Crystal; Symmetry; Case; Theory; Result; measured
Pd6Au5Ag; P2/m; -; MACE-MPA-0 (machine-learned potential); lowest zone-centre optic mode frequency (negative when imaginary) 53.62 cm^-1; -
MgAu5Ag2; I4/mmm; -; PET-MAD-S 1.6 (machine-learned potential); "G_VRH 24.76 GPa; Hill Young's modulus EH 68.83 GPa; elastic constant C11 125.5 GPa; elastic constant C12 92.05 GPa; elastic constant C13 93.54 GPa; elastic constant C33 127.9 GPa"; -
C18H10Cl2; P-1; at 6 GPa; r²SCAN+D3(BJ); "a-axis lattice constant 3.369 Å; unit cell dimension b 8.090 Å; unit cell dimension c 18.61 Å; crystal density 1.967 g/cm³; average nearest-neighbor distance ⟨dNN⟩ 1.203 Å; minimum distance from H to its nearest neighbors 1.077 Å"; C18H10Cl2 (P-1): a = 3.861, b = 8.664, c = 19.686 Å (single crystal, 293 K, single-crystal X-ray diffraction, on the paper's own axes)
CoPt3; Pm-3m; +1.5% uniaxial strain along [110]; MEAM (force field); atomic volume 14 Å³/atom; unstrained CoPt3 (Pm-3m): volume 14.06 Å³/atom (diffraction)
Rb2NaNiF6; Fm-3m; -; TASK; "mean density of states in a window of roughly ±0.2 eV centred on EF 0.510 states/eV per atom; spin polarisation near the Fermi level 100 %; largest on-site spin moment 0.944 Bohr magnetons"; -
yttrium bromide (YBr3); R-3; -; LDA (VWN); electron effective mass 1.82 m₀; -
Na3VTe4; R3m; at 4.5 GPa; sX-LDA; calculated band gap 0.6 eV; -
CaAg6Sn2; P4/mmm; -; DFT (r2SCAN); ΔHf -0.1 eV atom⁻¹; -
AgBr3; R-3m; -; B3LYP; calculated band gap 1.5 eV; -
LiHTe; Pmc21; +2.25% biaxial strain in the (100) plane; MACE-MPA-0 (machine-learned potential); "strain energy per atom 1.311 meV per atom; mean in-plane stress σ∥ (positive = tensile) 0.358 GPa"; -
rubidium lead trichloride (RbPbCl3); R-3; -; DFT (PBEsol); electron effective mass 0.81 m₀; -
TiMn4Al; F-43m; -4.5% biaxial strain in the (111) plane; vdW-DF-cx; "mean density of states in a window of roughly ±0.2 eV centred on EF 1.138 states/eV per atom; strain energy per atom 59.04 meV per atom; mean in-plane stress σ∥ (positive = tensile) -18.40 GPa"; -